DFT results

compound, symmetry, case, observed, functional, remark, volume [Å³ per atom]
chalcopyrite BeGeN2, -, -, -, AM05, -, 9.3
CdPb2SnTe4, "R3m, No. 160", +1% uniaxial strain along [0001], -, SevenNet-l3i5 (machine-learned potential), -, 33.2
MnO3Si, "R-3, No. 148", +0.8% biaxial strain in the (0001) plane, unstrained MnO3Si (P-1): volume 11.60 Å³/atom (diffraction), DFT-PBEsol, -, 9.5
MnAu7, I4/mmm, -, -, MACE-MPA-0 (machine-learned potential), doubtful, 17.8
Ag2GaBS4, I-4, -, -, DFT-HSE06, -, 18.9
CaYRh2, Cmmm, -, -, r2SCAN+D3(BJ)-ATM, -, 19.6
hexagonal ILiO3, -, +1.6% biaxial strain in the (0001) plane, unstrained ILiO3 (P63): volume 13.44 Å³/atom (diffraction), PET-OMAD-S+D3(BJ) (machine-learned potential), -, 12.3
MnNbRuTi, "Cmm2, No. 35", -, -, DFT-PBEsol, -, 14.0
MgIn3, I4/mmm, -, -, DFT-HSE06, -, 24.7
CsKBr2, R-3m, at 1 GPa, -, PET-MAD-S 1.6 (machine-learned potential), -, 39.2
Mg4TaNbN6, Cm, at 7.5 GPa, -, DFT-PBEsol, -, 11.6
AsGa7N3Sb3, "P1, No. 1", -, -, DFT-HSE06, -, 18.9